Calculated properties

Ag$_{5}$S$_{2}$Cl (space group C2/m, No. 12) was studied in PBE0-1/3, where its calculated minimum vertical band gap equals 4.334 eV.
AuNCO (space group Pm, No. 6) was studied in GW (G0W0@HSE06), where its calculated minimum vertical band gap equals 1.804 eV and its median optical excitation energy equals 5.139 eV.
CrW$_{2}$Se$_{4}$Te$_{2}$ (space group P3m1, No. 156) was studied in HSE03, where its calculated minimum vertical band gap equals 1.010 eV.
Within evGW0@r2SCAN, C4H5NO3 (space group P212121) (at 3 GPa) is found to have a calculated minimum vertical band gap of 7.572 eV.
NaPbCoH6 (space group Cm) was studied in HSE, where its calculated minimum vertical band gap equals 3.124 eV.
VNbCu$_{2}$O$_{6}$ (space group R3, No. 146) (-1.5% axial strain in the [0001] direction) was studied in GGA-PBEsol, where its calculated minimum vertical band gap equals 0.795 eV.
Within LDA, HfBaSb$_{2}$O$_{8}$ (space group C2/m, No. 12) (under biaxial strain of -1.5% in the (001) plane) is found to have a calculated minimum vertical band gap of 2.702 eV.
Within ωB97X, AuKPSe$_{3}$ (space group C2/m, No. 12) (+2.4% axial strain in the [100] direction) is found to have a calculated minimum vertical band gap of 6.527 eV. Experimentally, unstrained AuKPSe3 (C2/m) has a band gap of 1.93 eV (powder, 295 K, diffuse reflectance absorption edge).
In3Ga3P2As4 (space group P3m1) (+2.4% biaxial strain in the (11-20) plane) was studied in HSE, where its calculated minimum vertical band gap equals 0.429 eV.
GaAl$_{5}$P$_{5}$As (space group Pmm2, No. 25) (+6.75% [001]/[010] shear strain) was studied in HSE12s, where its calculated minimum vertical band gap equals 1.884 eV and its hole effective mass m$_{h}$* harmonically averaged over directions equals 0.327 m_0.
Within HSE06+D3(BJ), C$_{16}$H$_{14}$IN$_{3}$S$_{2}$ (space group P1, No. 1) is found to have a calculated minimum vertical band gap of 3.796 eV.
HfS$_{3}$ (space group P2$_{1}$/m, No. 11) (+1.5% axial strain in the [100] direction) was studied in SCAN0, where its calculated minimum vertical band gap equals 2.878 eV. As measured, HfS3 (monoclinic ZrSe3-type, P21/m) has a smallest direct gap of 2.3 eV (nanostructure, UV-vis-NIR absorption).
TiW$_{2}$Se$_{6}$ (space group P$\bar{6}$m2, No. 187) was studied in HISS, where its calculated minimum vertical band gap equals 1.476 eV.
C$_{18}$H$_{10}$Cl$_{2}$O$_{2}$S$_{2}$ (space group P2$_{1}$/c, No. 14) was studied in HSE06+D3(BJ), where its calculated minimum vertical band gap equals 1.922 eV and its hole effective mass m$_{h}$* harmonically averaged over directions equals 2.940 m_0.
ScIn3S6 (space group R-3) (+1% biaxial strain in the (10-10) plane, other dimensions held) was studied in HSE, where its calculated minimum vertical band gap equals 2.074 eV.
Within r²SCAN, Lu$_{2}$S$_{3}$ (space group Pnma, No. 62) (under uniaxial strain of +2% in the [001] direction, other dimensions fixed) is found to have a calculated minimum vertical band gap of 1.108 eV.
Within HLE17, thortveitite (Sc$_{2}$Si$_{2}$O$_{7}$) (5 GPa) is found to have a calculated minimum vertical band gap of 4.851 eV.
BaSiO3 (space group P212121) (at 1.5 GPa) was studied in DD-r2SCANH, where its calculated minimum vertical band gap equals 8.380 eV.
Pb$_{5}$SnSeTe$_{5}$ (space group Cm, No. 8) was studied in r²SCAN, where its calculated minimum vertical band gap equals 0.856 eV.
Hf$_{3}$SiO$_{8}$ (space group I$\bar{4}$2m, No. 121) was studied in vdW-DF2, where its calculated minimum vertical band gap equals 4.559 eV.
C$_{2}$H$_{6}$Mg (space group P2$_{1}$/c, No. 14) was studied in HSE06+D3, where its calculated minimum vertical band gap equals 4.893 eV.
Within DD-r2SCANH, C$_{38}$H$_{22}$ (space group P2$_{1}$/c, No. 14) is found to have a calculated minimum vertical band gap of 2.469 eV.
ordered Si$_{0.5}$Ge$_{0.5}$S$_{2}$ (space group I$\bar{4}$, No. 82) (under biaxial strain of -3% in the (100) plane, other dimensions fixed) was studied in HSE, where its calculated minimum vertical band gap equals 3.907 eV, its total energy per atom referenced to zero strain equals 11.02 meV/atom and its avg. in-plane stress (+ = tension) equals -2.525 GPa.
Tl$_{4}$SrBaTe$_{4}$ (space group P2/m, No. 10) was studied in HSE, where its calculated minimum vertical band gap equals 1.936 eV and its hole effective mass m$_{h}$* harmonically averaged over directions equals 0.288 m_0.